Calculated properties

PET-OMat-S (machine-learned potential) gives trigonal NbMoN2 (P-3m1) (-0.8% equibiaxial strain in (0001)) a strain energy Es of 2.511 meV/atom and a half-trace of the in-plane stress tensor (compression negative) of -4.874 GPa.

DFT-PBE predicts that orthorhombic ordered PbZr0.5Ti0.5O3 (Amm2) (+1.5% equibiaxial strain in (001)) (remark: doubtful) has a me* of 0.30 mₑ.

DFT-r2SCAN predicts that cubic Cd2Re2O7 (Fd-3m) (remark: doubtful: it includes the strain energy of another functional's geometry) has a ΔEf of -1.50 eV per atom.

DFT-PBE predicts that cubic NiTi2 (Fm-3m) has an electronic density of states near the Fermi level (within about 0.2 eV) of 1.825 states/eV per atom.

SevenNet-l3i5 (machine-learned potential) gives BiInGa2O6 (R-3) (R-3 order with 0% unlike pairs) an average volume per atom of 13.2 Å^3/atom.

MACE-MPA-0+D3(BJ) (machine-learned potential) predicts that trigonal In2SSe2 (P3m1) has an average volume per atom of 24.9 Å^3/atom.

RPBE predicts that orthorhombic ordered Zr0.5Ti0.5Ge (Amm2) (+1% equibiaxial strain in (001)) has an electronic density of states near the Fermi level (within about 0.2 eV) of 0.431 states/eV per atom.

DFT-PBEsol predicts that hexagonal AuPbO2 (P63/mmc) (under uniaxial strain of +1.6% in the [0001] direction, other dimensions fixed) has an electronic density of states near the Fermi level (within about 0.2 eV) of 0.372 states/eV per atom, a strain energy Es of 3.088 meV/atom and a uniaxial stress (tension positive) of 3.271 GPa.

TPSS gives NaLiS2 (P-3m1) (remark: doubtful: it includes the strain energy of another functional's geometry) an energy relative to the P63/mmc ordering of 36.65 meV/atom.

DFT-PBEsol predicts that FeNi2 (Fmmm) has an electronic density of states near the Fermi level (within about 0.4 eV) of 1.024 states/eV per atom, a spin polarization near EF of -49.37 % and a maximum local spin moment of 2.667 Bohr magnetons.

MACE-MPA-0 (machine-learned potential) gives YHfZr2 (P3m1) a C44 of 37.17 GPa.

PW91 gives hexagonal Fe3Sn (P63/mmc) (alternating spin-up and spin-down (0001) planes) (remark: doubtful: it includes the strain energy of another functional's geometry) a ΔE relative to the FM-initialized calculation of 170.8 meV per Fe atom.

DFT (LDA) gives orthorhombic ordered PbS0.25Se0.75 (Pmm2) (remark: doubtful: the gap is so narrow that the bands may be inverted) a me* of 0.12 mₑ.

MACE-MPA-0 (machine-learned potential) gives tetragonal RbCuVN2 (P-4m2) an average volume per atom of 16.8 Å^3/atom.

mBJ predicts that orthorhombic Mg2SeSO8 (Amm2) has a hole effective mass (harmonic mean over directions) of 2.622 mₑ.

PBE+U gives Co2SeO4F2 (C2/c) an average volume per atom of 16.9 Å^3/atom.

DFT-PBEsol predicts that cubic CoCuCr4O8 (F-43m) (remark: not the ground state; doubtful) has an electronic density of states near the Fermi level (within about 0.4 eV) of 0.370 states/eV per atom, a spin polarization near EF of 97.41 % and a maximum local spin moment of 2.249 Bohr magnetons.

MACE-MPA-0 (machine-learned potential) gives TaMoN2 (Imm2) an average volume per atom of 10.5 Å^3/atom.

DFT-PBE predicts that trigonal V4Co6BGe6 (P-31m) has a maximum local spin moment of 0.890 Bohr magnetons.

r²SCAN+rVV10 gives rhombohedral Sn2Sb2Te5 (R3m) (+2% equibiaxial strain in (0001)) an average volume per atom of 33.7 Å^3/atom.

PET-MAD-S 1.6 (machine-learned potential) gives wurtzite ZnO (P63mc) (+1% uniaxial strain along [11-20]) a lowest zone-center optical phonon frequency (negative if imaginary) of 92.94 cm⁻¹.

DFT (LDA) gives orthorhombic In2GaAs3 (Imm2) a ΔEf of -0.23 eV per atom.

DFT-PBE predicts that rhombohedral K3SbS4 (R3c) has a hole effective mass (harmonic mean over directions) of 1.883 mₑ.

LAK gives trigonal YScGaN3 (P3m1) an average volume per atom of 12.1 Å^3/atom.

vdW-DF-cx predicts that cubic Mg2PtGa (F-43m) (at the lattice parameters of Li2PtGa) has an electronic density of states near the Fermi level (within about 0.2 eV) of 0.243 states/eV per atom and a ⟨vF⟩ of 10.28 10⁵ m/s.

vdW-DF2 predicts that cubic BaZrO3 (Pm-3m) (+2.4% uniaxial strain along [111]) has an average volume per atom of 16.2 Å^3/atom. In the lab, unstrained BaZrO3 (Pm-3m) shows a volume of 14.73 Å³/atom (diffraction).

PET-OMAD-S (machine-learned potential) gives monoclinic ordered Ge1.5Si1.5N4 (C2) (+4.5% equibiaxial strain in (100)) an average volume per atom of 10.8 Å^3/atom.

DFT-PBEsol predicts that monoclinic ordered PdPt3Ge0.5Si3.5 (Pm) (at the lattice parameters of Pd2Ni6GeSi7) has an electronic density of states near the Fermi level (within about 0.4 eV) of 0.224 states/eV per atom.

MACE-MPA-0 (machine-learned potential) predicts that orthorhombic Rh2Co4CuAl7 (Amm2) (applied [100]–[010] shear of +3.6%) has a strain energy Es of 6.109 meV/atom and a shearing stress (τ) of 4.393 GPa.

DFT-r2SCAN gives hexagonal SrPd5 (P6/mmm) an electronic density of states near the Fermi level (within about 0.2 eV) of 0.814 states/eV per atom.

PET-OMat-S (machine-learned potential) predicts that triclinic Pb11Si (P1) has an average volume per atom of 31.2 Å^3/atom.

DFT (LDA) predicts that cubic ordered ZnTe0.25Se0.75 (P-43m) (at 8 GPa) has a hole effective mass (harmonic mean over directions) of 0.198 mₑ.